Simulation summary

According to DFT (PBE), a neutral missing lanthanum atom in LaScAl2O6 (Imm2, No. 44) (40-atom simulation cell) has a net spin magnetic moment per cell of 2.982 Bohr magnetons and a largest local magnetic moment (spin contribution) of 0.591 Bohr magnetons.

At the DFT (PBE) level, a (11-20)-oriented lithium antimonide surface (P6_3/mmc, No. 194) (film 9.1 angstroms in thickness) shows an electron affinity χ of 3.09 eV. When Li3Sb (hexagonal, P63/mmc) is measured, the electron affinity is 2.9 eV (n-type).

According to r2SCAN meta-GGA, a neutral Ag-on-Sc antisite in ScAgO2 (P63/mmc) (32-atom cell) has a net spin magnetic moment per cell of 2 Bohr magnetons and a largest local magnetic moment (spin contribution) of 0.662 Bohr magnetons.

According to DFT (PBE), ordered Pt2Ge0.5Si0.5 (C2/m, No. 12) has a length of lattice vector a of 7.379 Å, a b-axis length of 3.971 Å, a c-axis length of 7.400 Å, a theoretical density of 14.80 g/cc, a mean nearest-neighbor separation of 2.486 Å and a lattice angle β of the conventional cell of 114.3 °.

According to PBE0@PBE, a (110)-oriented slab of SrCa2F6 (thickness ≈ 10 Å, indexed as {111} in the underlying cubic cell) has an ionization potential (IP) of 10.08 eV.

According to DFT (PBEsol), a (11-20)-oriented MgAl7 surface (R-3m, No. 166) (film 5.8 angstroms in thickness) (remark: doubtful) has a density of states N(E) averaged over approximately EF ± 0.2 eV of 0.472 states/eV per atom.

At the DFT (PBEsol) level, ordered InP0.5Sb0.5 (R3m, No. 160) shows a density of states N(E) averaged over approximately EF ± 0.2 eV of 0.051 states/eV per atom.

According to r2SCAN+rVV10, a (010)-oriented GeSiN2O surface (Cm, No. 8) (film 6.0 angstroms in thickness) has an ionization potential (IP) of 6.88 eV.

According to PET-OMat-S+D3(BJ) (machine-learned potential), TlGa3Ge4Te4 (Cm) has a volume of 28.6 Å³/atom.

At the DFT (PBEsol) level, a neutral missing scandium atom in ScInAlN3 (P3m1, No. 156) (24-atom simulation cell) (remark: doubtful: the moment doesn't fit the electron count, so bands are partly filled on this k-mesh) shows a net spin magnetic moment per cell of 1.798 Bohr magnetons and a largest local magnetic moment (spin contribution) of 0.221 Bohr magnetons.

According to DFT (PBE), a (001)-oriented slab of iron (roughly 9 Å in thickness, outermost Fe sites occupied by Co) has a mean nearest-neighbor separation of 2.460 Å, a thickness between the outermost atoms of 7.649 Å and a nearest-neighbour separation between a substitutional atom and the host film of 2.542 Å.

At the DFT (PBE) level, InScO3 (C2/m, No. 12) shows an electron effective mass m* of 0.41 m_e.

According to DFT (PBE), bcc tungsten has a B0 of 305 GPa. As measured, it has a bulk modulus of 311.2 GPa (295 K, adiabatic).

At the DFT-LDA level, SiGeS2Se2 (P1) shows a volume of 23.2 Å³/atom.

At the DFT-LDA level, a two-dimensional (2D) nanosheet of orthorhombic silicon diphosphide (Pbam, No. 55) (layer number N = 1) shows an electron effective mass m* of 0.26 m_e.

According to DFT (PBEsol), Al substituting for Ge in rhombohedral CsGeBr3 (R3m) (1 in 7) has a substitution energy E_sub of -0.42 eV.